LDA gives TiIrAg2 [P4/mmm, tetragonal] a magnetic moment per atom of 0.02 Bohr magnetons per atom.
HSE06 gives TaNi5 [P-62m, hexagonal] a formation energy of -0.08 eV atom⁻¹.
r2SCAN+SOC predicts that Y3AsTe2 [P-3m1, trigonal] (+1.5% biaxial strain in the (0001) plane, other dimensions held) has an electronic density of states near the Fermi level (within about 0.2 eV) of 0.456 states/eV per atom, an E_strained − E_unstrained of 5.895 meV atom⁻¹ and a mean in-plane stress σ∥ (positive = tensile) of 2.173 GPa.
MACE-MPA-0 (machine-learned potential) predicts that Ta5TiC3 [P3m1, trigonal] has a shear modulus (VRH average) of 107.9 GPa, a modulus of elasticity (Hill average) of 284.1 GPa, an elastic stiffness constant C11 of 453.5 GPa, an elastic stiffness constant C12 of 156.9 GPa, an elastic stiffness constant C13 of 160.2 GPa and an elastic stiffness constant C33 of 469.1 GPa.
HSE06 predicts that Rb4GaI5 [I4, tetragonal] has a calculated smallest valence-to-conduction band gap at the same k-point of 4.081 eV and a directionally averaged hole effective mass (harmonic mean) of 1.788 m_0.
SOGGA11 gives SnGeSeTe [P4mm] a K0 of 53 GPa.
HSE06 gives Rb4HCl3 [Cmmm, orthorhombic] (at 6 GPa) a calculated smallest valence-to-conduction band gap at the same k-point of 5.405 eV.
HSE06 gives InB3As2Sb2 [C2] an average electron effective mass of 0.22 m_0.
PBEsol predicts that ordered Sn1.5GeSi0.5N4 [R3m, rhombohedral] (at 1.5 GPa) has a lowest zone-centre optic mode frequency (negative when imaginary) of 90.33 cm⁻¹, an average κL at 300 K of 21.11 W/(m K), a κL perpendicular to c at 300 K of 19.94 W/(m K), a c-axis lattice thermal conductivity at 300 K of 23.43 W/(m K) and an average κL at 300 K (isotopically pure) of 21.92 W/(m K).
PBEsol predicts that Ti2MoPt [Fm-3m] has an elastic stiffness constant C44 of 82.21 GPa, a VRH Poisson's ratio of 0.302, a longitudinal sound velocity vl (polycrystalline) of 5.646 km s⁻¹, a S-wave velocity of the polycrystalline material of 3.007 km s⁻¹ and an elastic Debye temperature θD of 405.9 K.
PET-MAD-S 1.6 (machine-learned potential) gives Rb2Au6Se3S [Cm] a shear modulus (VRH average) of 5.25 GPa, a modulus of elasticity (Hill average) of 14.09 GPa, a VRH Poisson's ratio of 0.343, a longitudinal sound velocity vl (polycrystalline) of 1.683 km s⁻¹, a S-wave velocity of the polycrystalline material of 0.823 km s⁻¹ and an elastic Debye temperature θD of 89.62 K.
In the lab, GaP (F-43m) shows a volume of 20.24 Å³/atom (diffraction). LDA gives hexagonal GaP a volume per atom of 20.1 Å^3/atom.